Calculations on BaAu2S8O28 (I422) with r²SCAN+rVV10 yield a volume of 15.7 Å^3/atom. With r2SCAN meta-GGA, we obtain for KIO₃ (#1) a volume of 17.9 Å^3/atom. In experiments on KIO3 (Pm-3m), the volume is 17.85 Å³/atom (diffraction). Calculations on Pd₂CuGa (#139) with DFT (PBEsol) yield a volume of 13.5 Å^3/atom. With r2SCAN meta-GGA, we obtain for LiZnN (#216) a volume of 9.6 Å^3/atom. As measured, it has a volume of 9.67 Å³/atom (diffraction). Calculations on K₂BaW₂O₈ (#166) with r2SCAN meta-GGA yield a volume of 17.3 Å^3/atom. With r2SCAN meta-GGA, we obtain for Th₂Cu (#140) a volume of 25.4 Å^3/atom. Measurements on it find a volume of 26.00 Å³/atom (diffraction). Calculations on Cs₂Mo₃Te₃ (#187) with r²SCAN+rVV10 yield a volume of 31.8 Å^3/atom. With r2SCAN meta-GGA, we obtain for CaSiN₂ (#92) a volume of 12.4 Å^3/atom. In experiments on CaSiN2 (Pbca), the volume is 12.11 Å³/atom (150 K, diffraction). Calculations on PdGa₅ (#140) with r2SCAN meta-GGA yield a volume of 17.1 Å^3/atom. Experiment gives it a volume of 17.33 Å³/atom (diffraction). Calculations on KSrAs (P-6m2) with HSE06 hybrid DFT yield a volume of 41.2 Å^3/atom. With r2SCAN meta-GGA, we obtain for Sn₃Sb₅ (#166) a volume of 30.0 Å^3/atom. With r2SCAN meta-GGA, we obtain for ZnTe₂O₅ (#60) a volume of 14.7 Å^3/atom.